{"compound": "K2Fe(CO3)(PO4)", "space_group": "P21/m", "method": "r2SCAN+U", "shortest C–O bond length [Å]": 1.24, "shortest P–O bond length [Å]": 1.54, "shortest Fe–O bond length [Å]": 1.96, "shortest K–O bond length [Å]": 2.52}
{"compound": "C26H39Cl2N2O4Sc", "space_group": "C2", "method": "r2SCAN+rVV10", "bulk modulus K [GPa]": 12}
{"compound": "Pd13Zn2", "space_group": "P-1", "method": "r2SCAN meta-GGA", "μ_0M_s [T]": 0.13, "spin polarization ratio at the Fermi level [%]": -43}
{"compound": "Cu6SnO8", "space_group": "Fm-3m", "method": "r2SCAN meta-GGA", "abs(m_spin) on Cu (SOC) [μ_B]": 0.55}
{"compound": "C5H5CuN3O6", "space_group": "C2/c", "method": "r2SCAN+rVV10", "calculated band-gap energy [eV]": 1.8}
{"compound": "Cr(SeO3)F", "space_group": "P-1", "method": "r2SCAN+U shifted to the HSE06 gap", "static index of refraction (electronic only)": 1.94, "electronic dielectric constant": 3.78, "real refractive index (589 nm)": 1.99, "birefringence Δn at long wavelengths": 0.235, "589 nm birefringence": 0.258, "Abbe no.": 30}
{"compound": "YNi6Si4", "space_group": "P-6m2", "method": "r2SCAN meta-GGA", "average Bader volume of Y [Å^3]": 13.6, "average Bader volume of Ni [Å^3]": 12.2, "average Bader volume of Si [Å^3]": 12.5}
{"compound": "C12H10N6", "space_group": "P-1", "method": "r2SCAN+rVV10", "effective electron mass at 24° to the [01−1] direction [m0]": 0.90, "effective electron mass at 12° to the [1−1−1] direction [m0]": 3.6}
{"compound": "C12H8N2O4S", "space_group": "C2/c", "method": "r2SCAN+rVV10 shifted to the HSE06 gap", "static index of refraction (electronic only)": 2.01, "electronic dielectric constant": 4.04, "real refractive index (589 nm)": 2.24, "birefringence Δn at long wavelengths": 0.644, "589 nm birefringence": 0.995, "direct optical absorption onset E_onset at 1 μm⁻¹ [eV]": 2.62}
{"compound": "MgPt3", "space_group": "Cmmm", "method": "r2SCAN meta-GGA", "Drude plasma frequency [eV]": 7.05, "rms electron group velocity at E_F [×10⁵ m/s]": 6.37, "ρ_0 × λ [×10⁻¹⁶ Ω m²]": 6.88, "lowest Drude plasma frequency [eV]": 6.51, "maximum plasma frequency [eV]": 7.94, "ρ_0λ along the best axis [×10⁻¹⁶ Ω m²]": 5.39}
{"compound": "Sr2Rh2Zn3", "space_group": "C2/m", "method": "r2SCAN meta-GGA", "volume per atom [Å3/atom]": 21}
{"compound": "Sr2Au3Zn5", "space_group": "P-4m2", "method": "r2SCAN meta-GGA", "average Bader volume of Sr [Å^3]": 18.8, "average Bader volume of Au [Å^3]": 26.0, "average Bader volume of Zn [Å^3]": 18.8}
{"compound": "MnNi12Cu3", "space_group": "P4/mmm", "method": "r2SCAN meta-GGA", "average Bader volume of Mn [Å^3]": 9.9, "average Bader volume of Ni [Å^3]": 11.0, "average Bader volume of Cu [Å^3]": 10.5}
{"compound": "La5Ru2Sb", "space_group": "I4/mcm", "method": "r2SCAN meta-GGA", "ε_2^inter(0.5 eV)": 86, "ε_2^inter(0.75 eV)": 41, "ε_2^inter(1 eV)": 24, "ε_2^inter(1.25 eV)": 27, "ε_2^inter(1.5 eV)": 26, "ε_2^inter(2 eV)": 21}
{"compound": "Ra2LaCu2TaO8", "space_group": "P4/mmm", "method": "r2SCAN+U", "mean net atomic charge of Ra from Bader analysis [e]": 1.63, "mean net atomic charge of La from Bader analysis [e]": 2.13, "mean net atomic charge of Cu from Bader analysis [e]": 1.08, "mean net atomic charge of Ta from Bader analysis [e]": 2.99, "mean net atomic charge of O from Bader analysis [e]": -1.32}
{"compound": "MgCoSiO4", "space_group": "Pnma", "method": "r2SCAN+U shifted to the HSE06 gap", "direct optical absorption onset E_onset at 1 μm⁻¹ [eV]": 5.18, "calculated offset of the absorption onset above the band gap [eV]": 0.65, "direct optical absorption onset E_onset at 10 μm⁻¹ [eV]": 6.27, "α_dir(589 nm) [per μm]": 0.00, "ideal solar conversion efficiency of a 0.5 micron thick PV cell without phonon-assisted absorption [%]": 0.0}
{"compound": "Li2BaIn2Sn2", "space_group": "R-3m", "method": "r2SCAN meta-GGA", "unscreened intraband plasma energy [eV]": 1.61, "lowest of the three principal unscreened plasma energies [eV]": 1.22, "energy of the lowest plasmon mode [eV]": 11.18, "solar absorptance of an opaque sample [%]": 48, "visible transmittance T_vis at a film thickness of 10 nm [%]": 19, "energy width ΔE of the hyperbolic window [eV]": 0.00}
{"compound": "epsilon-ferric oxide", "method": "HSE06 hybrid DFT", "calculated band-gap energy [eV]": 3.2, "experiment": "Fe2O3 (Pna21): band gap = 2.1 eV (film, Tauc plot)"}
{"compound": "AgBSe2", "space_group": "Pna21", "method": "r2SCAN meta-GGA", "electron effective mass m_n* (density of states) [m0]": 0.17, "N_c at 300 K [cm⁻³]": 1.8e+18, "energy separation between the two lowest conduction bands [eV]": 0.38, "m_h* [m0]": 0.48, "density of states effective mass of holes [m0]": 0.75, "N_v at 300 K [cm⁻³]": 1.6e+19}
{"compound": "eta-W3Ni3C", "method": "r2SCAN meta-GGA", "electronic density of states N(E_F) with SO coupling [per eV per atom]": 0.88, "SOC-corrected cohesive energy [eV atom⁻¹]": 6.31}
{"compound": "YAuGa", "space_group": "P63/mmc", "method": "r2SCAN meta-GGA", "formation energy from the elements [eV atom⁻¹]": -0.9}
{"compound": "Tl2(SeO3)3", "space_group": "P21/c", "method": "r2SCAN+rVV10 shifted to the HSE06 gap", "direct optical absorption onset E_onset at 1 μm⁻¹ [eV]": 3.81, "calculated offset of the absorption onset above the band gap [eV]": 0.10, "direct optical absorption onset E_onset at 10 μm⁻¹ [eV]": 3.99, "α_dir(589 nm) [per μm]": 0.00, "ideal solar conversion efficiency of a 0.5 micron thick PV cell without phonon-assisted absorption [%]": 0.3}
{"compound": "NaLiY2Cl8", "space_group": "Cmmm", "method": "r2SCAN+rVV10", "mean net atomic charge of Na from Bader analysis [e]": 0.88, "mean net atomic charge of Li from Bader analysis [e]": 0.92, "mean net atomic charge of Y from Bader analysis [e]": 2.19, "mean net atomic charge of Cl from Bader analysis [e]": -0.77}
{"compound": "YFe4Sb2", "space_group": "P42/mnm", "method": "r2SCAN meta-GGA", "ρλ figure of merit along the worst transport axis [×10⁻¹⁶ Ω m²]": 30.5, "current spin polarization [%]": 13}